Calculated properties

Formula; Symmetry; Case; Functional; Remark; Result; experimental value
ordered CdS0.25Te0.75; No. 121; -; DFT-r2SCAN; -; electron effective mass 0.10 electron masses; -
ordered Ta2.5Nb1.5Pt; No. 38; -; DFT-HSE06; -; formation energy -0.3 eV per atom; -
TiO2(B); -; -; rigid-ion Morse (force field); doubtful: it relaxed to a cell whose proportions differ from the given one's by over 8%; volume 12 Å³ per atom; TiO2 (P42/mnm): volume = 10.41 Å³/atom (diffraction)
CrCo2Al; No. 225; +2% biaxial strain in the (001) plane, other dimensions held; PBEsol+SOC; -; magnetic moment 0.7 μB per atom; unstrained CrCo2Al (Fm-3m): saturation moment per atom = 0.325 μB (low temperature compared to Tc, SQUID magnetometry)
Au2AgSi; No. 166; -; DFT-PBEsol; -; "density 13.37 g/cm³; mean distance to the nearest neighbour 2.676 Å; lattice constant a 2.983 Å; lattice constant c 25.62 Å; mean distance from the Si site to its 12 nearest neighbours 2.795 Å"; -
ScCo2NiC; P4/mmm; -; r2SCAN+rVV10; -; density of states within about 0.4 eV of the Fermi level 0.628 states/eV per atom; -
Cu2ZnSiS2Se2; No. 5; -; DFT-r2SCAN; without LO-TO splitting; highest zone-center phonon 479 cm⁻¹; -
YSc2In3Te6; No. 12; -; vdW-DF-cx; -; volume 31 Å³ per atom; -
MgScZn4; No. 47; -; DFT-HSE06; -; lowest optical phonon at the zone centre (negative if imaginary) 75.16 cm⁻¹; -
Li3ErBi2; No. 164; -; DFT-PBEsol; -; magnetic moment 0.4 μB per atom; -
NbS; No. 187; +2% biaxial strain in the (10-10) plane; MS-B86bl; -; volume 16 Å³ per atom; unstrained NbS (P-6m2): volume = 15.55 Å³/atom (diffraction)
SnSi3; P-6m2; +1% uniaxial strain along [0001]; GFN1-xTB (tight binding); -; "energy relative to the unstrained cell 0.998 meV/atom; uniaxial stress, positive in tension 1.170 GPa"; -
Ga5PAs3Sb; No. 44; -; PET-OMAD-S (machine-learned potential); -; elastic Debye temperature 305.1 K; -
CsCaAs; No. 129; -; DFT-HSE06; -; calculated band gap 2.2 eV; -
YPt2Cu; No. 139; -; PET-OMAD-S (machine-learned potential); -; volume 16 Å³ per atom; -
Au3Sn6BiSb2; No. 12; -1.5% uniaxial strain along [001]; DFT-r2SCAN; -; volume 26 Å³ per atom; -
Ga4AlAsP4; R3m; -; PET-OMAD-S (machine-learned potential); -; volume 21 Å³ per atom; -
CSe2; R-3c; -; rVV10; -; volume 28 Å³ per atom; -
Y3Cu3SiGe2; No. 189; -; DFT-PBEsol; without LO-TO splitting; highest zone-center phonon 281 cm⁻¹; -
CoPdAgIn; Pmmm; +4.5% shear strain between [001] and [010]; HISS; -; calculated band gap 0.0 eV; -
LiSb3O4Cl2; No. 38; +2% biaxial strain in the (100) plane; r2SCAN+rVV10; -; volume 17 Å³ per atom; -
SbAsTe2Se; No. 8; -; r2SCAN+D3(BJ); -; "mean distance from Te to its nearest neighbour 2.774 Å; mean distance from Se to its nearest neighbour 2.577 Å"; -
Rb2ScCl5; P4/mmm; -; PET-OMat-S (machine-learned potential); -; lowest optical phonon at the zone centre (negative if imaginary) 27.63 cm⁻¹; -
Ba4RhAsBrCl; No. 10; -; DFT-PBEsol; doubtful; "mean electronic relative permittivity 7.392; long-wavelength refractive index (mean over directions) 2.719"; -